DFT results

| Compound | Space group | System | Theory | Remark | Result | measured |
|---|---|---|---|---|---|---|
| Ag₃V₅P₆ | No. 217 | - | PBE | - | formation energy per atom 0.09 eV per atom | - |
| silicon(IV) oxide (SiO₂) | No. 182 | +1.5% biaxial strain in the (11-20) plane, other dimensions held | r²SCAN | - | theoretical band gap 6.12 eV | unstrained SiO2 (phase not stated): band gap = 9.0 eV (indirect) |
| Mg₃Zn₂O₅ | No. 166 | +1.5% uniaxial strain along [0001] | rigid-ion Morse (force field) | - | average volume per atom 9.4 Å3/atom | - |
| ZnPbPSb | No. 25 | - | PBE | - | lowest zone-center optical phonon frequency (negative if imaginary) -78.52 cm⁻¹ | - |
| YbScSi₂ | No. 38 | - | PBEsol | doubtful: the average over energy may be far from the value at the Fermi level itself, and can even change the other way | average DOS within approximately ±0.2 eV of the Fermi level 1.180 states/eV per atom; Fermi velocity averaged over the Fermi surface 1.881 10⁵ m/s | - |
| zirconium(IV) silicate (ZrSiO₄) | No. 13 | at 8 GPa | SevenNet-0+D3(BJ) (machine-learned potential) | - | average volume per atom 10.9 Å3/atom | ZrSiO4 (I41/amd) at ambient pressure: volume = 10.94 Å³/atom (diffraction) |
| LuScTa₂O₈ | No. 3 | -1% uniaxial strain along [001] | PBEsol | - | unit-cell parameter a 4.911 Å; length of lattice vector b 5.687 Å; unit cell dimension c 5.095 Å; D_calc 8.291 g/cc; mean nearest-neighbour distance 1.959 Å; shortest O nearest-neighbour distance 1.892 Å | - |
| Al₂SeS | No. 187 | - | MACE-MPA-0+D3(BJ) (machine-learned potential) | - | average volume per atom 23.9 Å3/atom | - |
| SiSn | I-4m2 | - | PBE | - | average volume per atom 21.9 Å3/atom | - |
| Ba₂RuNbO₆ | No. 123 | at 1.5 GPa | PBEsol | - | unit-cell parameter a 5.682 Å; unit cell dimension c 4.001 Å; D_calc 7.259 g/cc; mean nearest-neighbour distance 2.153 Å; average nearest-neighbor distance at the 12-coordinate Ba site 2.837 Å | - |
| B4 magnesium monoxide | - | +1.6% uniaxial strain along [0001] | PBE | doubtful; without LO-TO splitting | highest optical phonon frequency at Γ 518 cm⁻¹ | unstrained MgO (rocksalt, Fm-3m): highest zone-centre phonon = 396 cm⁻¹ (single crystal, 300 K, infrared spectroscopic ellipsometry) |
| TaTiW2 | Pmmm | - | PET-MAD-S 1.6 (machine-learned potential) | - | bulk modulus B 186 GPa | - |
| W₂Mo | No. 164 | -1.5% biaxial strain in the (0001) plane | PBEsol | doubtful | elastic strain energy 12.13 meV atom⁻¹ | - |
| GaAl₂As₃ | No. 156 | - | HSE06@PBE | - | theoretical band gap 1.89 eV | - |
| MgCdZnO3 | P3m1 | -1% biaxial strain in the (11-20) plane | GW (G₀W₀@PBE) | - | theoretical lowest direct bandgap 2.433 eV | - |
| CdZn₃SSe₃ | No. 160 | - | r²SCAN | - | unit-cell parameter a 8.070 Å; unit cell dimension c 9.922 Å; D_calc 5.141 g/cc; mean nearest-neighbour distance 2.421 Å; shortest Zn nearest-neighbour distance 2.366 Å; longest Zn–neighbour distance in the first coordination sphere 2.465 Å | - |
| In₂GaPAs₂ | No. 8 | - | PBEsol | - | unit-cell parameter a 13.74 Å; length of lattice vector b 4.152 Å; unit cell dimension c 5.881 Å; D_calc 5.250 g/cc; mean nearest-neighbour distance 2.457 Å; lattice angle β of the conventional cell 115.2 deg | - |
| beta-LiPb | Pm-3m | - | PBE | - | bulk modulus B 33 GPa | - |
| HfTi₄V₂N₇ | No. 160 | - | PBE | - | unit-cell parameter a 3.015 Å; unit cell dimension c 51.49 Å; D_calc 7.002 g/cc; mean nearest-neighbour distance 2.114 Å | - |
| LiBiHf₂O₆ | No. 121 | at 8 GPa | PBEsol | - | average volume per atom 12.2 Å3/atom | - |
| Cs₃YBr₆ | No. 225 | at 1.5 GPa | PBEsol | doubtful | directional harmonic mean hole mass ⟨1/m_h*⟩⁻¹ 2.183 m₀ | - |
| barium fluorogermanate (BaGeF₆) | No. 166 | +0.8% biaxial strain in the (0001) plane | PBE | - | out-of-plane strain ε_⊥ for the (0001) orientation -0.425 % | - |
| Na₄Br₃Cl | No. 221 | +2% biaxial strain in the (001) plane | r²SCAN | - | directional harmonic mean hole mass ⟨1/m_h*⟩⁻¹ 1.131 m₀; elastic strain energy 3.400 meV atom⁻¹; mean in-plane stress (negative in compression) 1.069 GPa | - |
| NiAgCu₂ | No. 160 | - | PBE | - | unit-cell parameter a 2.675 Å; unit cell dimension c 25.65 Å; D_calc 9.203 g/cc; mean nearest-neighbour distance 2.558 Å; shortest Ag nearest-neighbour distance 2.675 Å; longest Ag–neighbour distance in the first coordination sphere 2.773 Å | - |